DFT results

Within G0W0 with spin-orbit coupling, rutile GeO2 (P42/mnm) is found to have a calculated Eg of 4.50 eV. Experimentally, it has a band gap of 4.68 eV (rutile).

Cd2AsI (P-4m2) was studied in r²SCAN+rVV10, where its average volume per atom equals 33.0 Å3/atom.

GaP was studied in r²SCAN, harmonic, where its lowest zone-center optical phonon frequency from r2SCAN (imaginary modes shown as negative) equals 360 cm⁻¹, its highest q = 0 phonon frequency from the analytic part of the r2SCAN dynamical matrix equals 360 cm⁻¹, its softest cell-doubling zone-boundary phonon in r2SCAN (imaginary frequencies given as negative) equals 84 cm⁻¹, its most negative vibrational frequency with the r2SCAN meta-GGA (0 if all frequencies are real) equals 0 cm⁻¹, its maximum phonon wavenumber at the r2SCAN level equals 396 cm⁻¹ and its mode-averaged phonon frequency ω_avg from the r2SCAN meta-GGA equals 251 cm⁻¹. Experiment gives it a highest zone-centre phonon of 366 cm⁻¹ (300 K, infrared reflectivity).

Cs2ICl5(100) (P21/m) was studied in r²SCAN, where its specific surface energy equals 0.11 J/m^2.

Within r²SCAN+rVV10, Ba2LaAg5Se6 (C2/m) is found to have an E_f of -1.21 eV/atom.

Within r²SCAN, the (0001) surface of SrZrTeO6 (P312) (remark: may be polar) is found to have a specific surface energy of 1.89 J/m^2.

Within r²SCAN's bands fitted to HSE06's (with spin-orbit coupling), Nb2SiTe4 (P21/c) (temperature: 600, bands: hse06, carriers: holes, doping: 19) is found to have a bandgap of the input band structure (HSE06 with SOC) of 0.36 eV.

Within HSE06, MgGeTeO6 (P312) is found to have a calculated minimum direct band gap of 4.80 eV and a calculated band gap with SOC of 4.71 eV.

CoAlO3(10-14) (R-3) (without spin polarization) was studied in r²SCAN, where its specific surface energy equals 2.46 J/m^2.

Pt3Ga2 (R-3m) was studied in r²SCAN, where its net magnetic moment μ equals 0.00 μB per atom.

Within r²SCAN+rVV10, orthorhombic InS (Pnnm) is found to have a calculated Kane energy EP of the lowest direct interband transition of 4.11 eV.

Within Meep, on r²SCAN+rVV10 with the gap of HSE06, AgBi8Cu7O8Se2S6 (C2) (remark: a lower bound) is found to have a wire-grid polarisation extinction ratio for 248 nm light of 66.1 dB.

The (001) surface of K2Hf3O6(O2) (Pmmn) was studied in r²SCAN, where its specific surface energy equals 0.21 J/m^2.

Within HSE06, Zn2TeS (I-42d) is found to have a calculated minimum direct band gap of 2.42 eV, a crystal density of 5.00 g/cc and a signed distance to the hull of all other phases (positive above) of 39 meV per atom.

Hg2GeTe4 (I-42m) was studied in r²SCAN+rVV10, where its net magnetic moment μ equals 0.00 μB per atom.

Within r²SCAN+U, Co3Mn7O11 (P21) is found to have a largest local moment of 4.01 μ_B, a net magnetization of 0.00 T and an E(lowest non-FM order) − E(FM) of -106 meV per magnetic atom.

Ir2As (Fm-3m) was studied in r²SCAN, where its E_f equals -0.05 eV/atom.

GeSb2Te (R3m) was studied in HSE06, where its calculated Eg equals 0.21 eV.

Within r²SCAN, Pr3HfAs2F7 (P-3) is found to have an average volume per atom of 16.0 Å3/atom.

Within r²SCAN, CoNi3Si8 (I4/mmm) is found to have a G-modulus of 89 GPa and a tensile modulus of 228 GPa.

Within r²SCAN, PdAu3H (P4/nmm) is found to have an average volume per atom of 14.1 Å3/atom.

Within r²SCAN+rVV10, Cs2ZnSnTe4 (C2/c) (temperature: 300) is found to have a c-axis phonon thermal conductivity κph at T = 300 K (Boltzmann transport equation, r²SCAN meta-GGA) of 0.19 W m⁻¹ K⁻¹.

LiAl6Si(12-32) (R-3m) was studied in r²SCAN+rVV10, where its specific surface energy equals 1.01 J/m^2.

beta-KSiH3 was studied in r²SCAN, from the elastic constants, where its longitudinal elastic wave velocity of the polycrystalline aggregate equals 4.21 km/s, its polycrystalline shear wave velocity vs equals 2.51 km/s and its θD from the elastic constants Cij equals 326 K.